Simulation summary

At the PET-MAD-S 1.6+D3(BJ) (machine-learned potential) level, AlAgSiSe4 [I-4, #82] shows a lowest optical phonon at the zone centre (negative if imaginary) of 50.29 cm⁻¹, a mean lattice thermal conductivity at 300 K of 2.083 W/(m K), a lattice thermal conductivity across the c axis at 300 K of 2.073 W/(m K), a lattice thermal conductivity along the c axis at 300 K of 2.102 W/(m K) and a mean lattice thermal conductivity at 300 K with a single isotope of each element of 2.117 W/(m K).
At the DFT (LDA) level, Mg2CaAs2 [P-3m1, #164] shows a lowest optical phonon at the zone centre (negative if imaginary) of 113.2 cm⁻¹.
According to r2SCAN+rVV10, GaAuSrBa [R3m, #160] has a formation energy of -0.55 eV per atom.
According to DFT-r2SCAN, FeCeGe3 [I4mm, #107] (at 5 GPa) (remark: without LO-TO splitting) has a highest zone-center phonon frequency of 346 cm⁻¹.
At the DFT-PBEsol level, SiWCN [P3m1] shows a resistivity times mean free path, ρλ (mean over directions) of 10.59 10⁻¹⁶ Ω m², a resistivity times mean free path, ρλ (in the basal plane) of 8.957 10⁻¹⁶ Ω m², a resistivity times mean free path, ρλ (along c) of 16.68 10⁻¹⁶ Ω m², a Poisson's ratio (Hill average) of 0.293, a longitudinal speed of sound in a polycrystal of 6.843 km/s and a transverse speed of sound in a polycrystal of 3.705 km/s.
At the DFT-HSE06 level, Ga2ZrHf5N2 [Amm2, #38] shows a formation energy of -1.10 eV per atom.
According to DFT-PBEsol, CsVN2 [Fd-3m] has a birefringence (extraordinary less ordinary index) of 0.000.
According to DFT-HSE06, AlRhPdZn [Imm2] has a theoretical band gap of 0.00 eV.
At the DFT-r2SCAN level, AlRuNb [P-6m2, #187] shows a volume of 15.5 Å³ per atom.
According to DFT-r2SCAN, Ta3HfW2 [P4/mmm] has a lowest optical phonon at the zone centre (negative if imaginary) of 54.20 cm⁻¹.
At the SevenNet-0 (machine-learned potential) level, Bi2NbTaO10 [Amm2, #38] shows a volume of 19.4 Å³ per atom.
According to DFT-PBEsol, CsRbS [F-43m, #216] (remark: without LO-TO splitting) has a highest zone-center phonon frequency of 139 cm⁻¹.
At the SevenNet-0 (machine-learned potential) level, HfZrMoGa [P4mm] shows an elastic constant C44 of 33.62 GPa, a Poisson's ratio (Hill average) of 0.419, a longitudinal speed of sound in a polycrystal of 4.166 km/s, a transverse speed of sound in a polycrystal of 1.558 km/s and an elastic Debye temperature of 196.9 K.
According to SevenNet-0 (machine-learned potential), Sn2PbBaF8 [Imm2, #44] has a transverse speed of sound in a polycrystal of 1.699 km/s and an elastic Debye temperature of 211.9 K.
According to MS2, V3CrMo [Cmcm] has a theoretical band gap of 0.00 eV.
According to DFT-r2SCAN, ε-FeSi (+1% biaxial strain in the (001) plane) has a volume of 10.8 Å³ per atom.
According to DFT (LDA), CaPbCdO2Cl2 [Cm] (remark: doubtful: it includes the strain energy of another functional's geometry) has a formation energy of -1.88 eV per atom.
According to vdW-DF2, Pd2PtTi [P4/mmm, #123] has a theoretical band gap of 0.00 eV.
According to optB88-vdW, AgBSe2 [C2/m, #12] has a density of states within about 0.4 eV of the Fermi level of 0.298 states/eV per atom.
In experiments on TaAs (non-centrosymmetric body-centred tetragonal, I41md) at ambient pressure, the highest zone-centre phonon is 260.9 cm⁻¹ (single crystal, 300 K, polarized Raman scattering). At the DFT-PBEsol level, TaAs [I41md, #109] (at 12 GPa) (remark: without LO-TO splitting) shows a highest zone-center phonon frequency of 286 cm⁻¹.
At the HISS level, Ag3Pt [Pm-3m, #221] (+2% uniaxial strain along [001], other dimensions held) shows a lowest optical phonon at the zone centre (negative if imaginary) of 106.5 cm⁻¹.
At the DFT-PBEsol level, Ga3Y6Mg2Si [I4mm, #107] (-2.4% biaxial strain in the (001) plane) shows a theoretical band gap of 0.00 eV.
At the BLYP level, Ir2SrO6 [P-31m, #162] shows a density of states within about 0.2 eV of the Fermi level of 0.872 states/eV per atom, a spin polarisation near the Fermi level of 2.29 % and a largest spin moment on one atom of 0.172 μB.
According to LDA+U, Fe2CuIO6 [R3, #146] has a theoretical smallest direct gap of 1.727 eV.
At the DFT-r2SCAN level, Al3GaAs4 [R3m, #160] shows a volume of 22.9 Å³ per atom.
At the DFT-r2SCAN level, CaBa2H6 [Fm-3m, #225] shows a lowest optical phonon at the zone centre (negative if imaginary) of -312.4 cm⁻¹, a mean electronic relative permittivity of 4.149, a long-wavelength refractive index (mean over directions) of 2.037 and a birefringence (extraordinary less ordinary index) of 0.000.
According to DFT-r2SCAN, ZnPtY2 [Amm2, #38] has a resistivity at 300 K of 41.1 μΩ cm.
At the DFT-HSE06 level, GaAlPAs [R3m] (-1% uniaxial strain along [0001]) shows a theoretical smallest direct gap of 2.057 eV, an energy relative to the unstrained cell of 1.093 meV/atom and a uniaxial stress, positive in tension of -1.532 GPa.
At the SOGGA level, Ca6La3SrK2 [I4mm, #107] shows a density of states within about 0.4 eV of the Fermi level of 1.345 states/eV per atom.
According to DFT-r2SCAN, CuRhScSi2 [F222, #22] has a lattice constant a of 5.455 Å, a lattice constant b of 5.458 Å, a lattice constant c of 10.04 Å, a density of 5.948 g/cm³, a mean distance to the nearest neighbour of 2.451 Å and a mean distance from Sc to its 16 nearest neighbours of 3.061 Å.
As measured, unstrained CaV2O6 (monoclinic, C2/m) has a static permittivity of 10.2 (ceramic, microwave frequency, 95.5% dense). At the DFT-r2SCAN level, CaV2O6 [C2/m] (-4.5% biaxial strain in the (001) plane) shows a static dielectric constant of 9.7.
At the DFT-PBEsol level, PbZnCu2S4 [I-42m, #121] (remark: without LO-TO splitting) shows a highest zone-center phonon frequency of 316 cm⁻¹.